Calculated properties

compound & space group & system & theory & result & experiment \\
\hline
orthorhombic La$_2$Te$_3$ & Fddd & - & r²SCAN+rVV10 & V/N 40.9 Å³ per atom & - \\
cinnabar-type HgSe & P3121 & - & DFT (r2SCAN) & bulk modulus B 16 GPa & HgSe (F-43m): bulk modulus = 50 GPa \\
orthorhombic Ni$_2$PtTi & Cmcm & - & DFT (r2SCAN) & bulk modulus B 227 GPa & - \\
triclinic Bi$_6$C$_{14}$Cs$_2$Pb & P1 & - & r²SCAN+rVV10 & mass density 5.93 g/cm^3; energy of cohesion 5.60 eV per atom; total DOS at the Fermi energy 0.16 per eV per atom & - \\
trigonal BiCrO$_7$Sc & P$\bar{3}$ & (0001) surface plane & HSE06, as a correction to r²SCAN+rVV10 & IP (HSE06) 9.85 eV; depth of the HSE06 conduction band edge below the vacuum level at the most stable surface 7.78 eV & - \\
tetragonal BaO$_8$SrW$_2$ & I$\bar{4}$ & - & DFT (r2SCAN) & electronic part of the relative permittivity at the r²SCAN level 3.30 & - \\
Ba2SnP2Te & Pnma & - & r²SCAN+rVV10 & mass density 4.84 g/cm^3; decomposition energy ΔE$_d$ (compound minus competing phases) 154 meV/atom; energy of cohesion 3.99 eV per atom & - \\
cubic Cu$_2$P & Fm$\bar{3}$m & - & DFT (r2SCAN) & total magnetic moment per atom 0.00 Bohr magnetons per atom & - \\